Q: What does DFT (r2SCAN) give for the (121) surface of Y2AlSi2 (Immm, #71)?
A: The WF is 3.42 eV.

Task: estimate the DFT (r2SCAN) result for Ba6Hf4O13 (P4/mmm).
Answer: ρ 7.64 g/cm³, E_hull (compound itself excluded from the hull) 55 meV per atom, energy of cohesion 6.61 eV per atom and electronic density of states at the Fermi level N(E_F) 0.04 per eV per atom

Task: estimate the DFT (r2SCAN) result for ordered Sc9Co4Ga2Ge0.5Si0.5 (P4/mmm, #123) (remark: the magnetic order is undecided).
Answer: magnetization M 0.00 μB per atom

Q: What does DFT (r2SCAN) give for K3Sr5Ge4Ta4O24 (P-6m2, #187) (remark: the magnetic order is undecided)?
A: The maximum on-site magnetic moment is 0.10 μB, the magnetization is 0.02 T and the magnitude of the spin polarization at the Fermi level is 92 %.

Task: estimate the revTPSS result for La3CoSi5 (R32, #155).
Answer: formation energy per atom -0.80 eV per atom

Task: estimate the r²SCAN+U result for the (010) surface of nickel tungsten oxide (NiWO4) (P2/c, #13).
Answer: specific surface energy 0.78 J/m²

Task: estimate the DFT (r2SCAN) result for the (110) surface of LiMg2Pd (Fm-3m, #225).
Answer: specific surface energy 0.99 J/m²

Q: What does DFT (r2SCAN) give for the (111) surface of Sc2NiRu (Fm-3m)?
A: The WF is 3.51 eV.

Task: estimate the r²SCAN+rVV10 result for Zn5Ga10Se12S8 (I-4).
Answer: ρ 4.74 g/cm³, E_hull (compound itself excluded from the hull) 13 meV per atom and energy of cohesion 3.54 eV per atom

Q: What does DFT (r2SCAN) give for Ba3Lu2O5Cl2 (I4/mmm, #139)?
A: The magnetization M is 0.00 μB per atom.

Q: What does r²SCAN+rVV10 give for Ag2MgGeS4 (I-4, #82)?
A: The bulk elastic modulus is 63 GPa.

Q: What does DFT (r2SCAN) give for Th2Ni2In (Cmmm, #65)?
A: The volume is 22.1 Å^3/atom.

Task: estimate the r²SCAN+U+rVV10 result for Cs2La2Ti3O10 (C2/c, #15).
Answer: theoretical E_g (direct) 2.83 eV

Task: estimate the DFT (r2SCAN) result for alpha-lutetium disilicate.
Answer: magnetization M 0.00 μB per atom

Task: estimate the HSE06+D3 result for CuIn2(AsF6)F8 (P-1, #2).
Answer: magnetization M 0.00 μB per atom

In the lab, PrTiO3 (phase not stated) shows a saturation moment per atom of 0.1 μB (4.2 K, net moment of non-collinear magnetic structure, magnetization).
Q: What does DFT (r2SCAN) give for PrTiO3 (Pnma, #62) (remark: 4f moments left out; the magnetic order is undecided)?
A: The magnetization M is 0.00 μB per atom.

Q: What does r²SCAN+rVV10 give for WSi2N4 (R3m, #160)?
A: The ρ is 6.82 g/cm³, the E_hull (compound itself excluded from the hull) is -74 meV per atom and the energy of cohesion is 6.48 eV per atom.

Q: What does hybrid DFT (HSE06) give for Cu2Ta4O11 (C222_1, #20)?
A: The theoretical E_gap is 2.67 eV.

Task: estimate the hybrid DFT (HSE06) result for La4Mn3O12 (C2/m).
Answer: theoretical E_g (direct) 3.58 eV

Q: What does hybrid DFT (HSE06) give for AcAsS (Pnma, #62)?
A: The theoretical E_g (direct) is 1.00 eV and the theoretical band gap including spin-orbit coupling is 0.96 eV.

Q: What does r²SCAN+rVV10 give for the (0001) surface of TlInS2-II (R-3m) (remark: may be polar)?
A: The specific surface energy is 0.76 J/m².

As measured, AgTe (Pnma) has a volume of 25.74 Å³/atom (diffraction).
Task: estimate the r²SCAN+D4 result for AgTe (Pmmn, #59).
Answer: volume 25.8 Å^3/atom

Task: estimate the DFT (r2SCAN) result for RbGa4O(OH)3F8 (P1, #1).
Answer: bulk elastic modulus 69 GPa

Q: What does DFT (r2SCAN) give for HfZrSe (P4/nmm, #129)?
A: The volume is 21.3 Å^3/atom.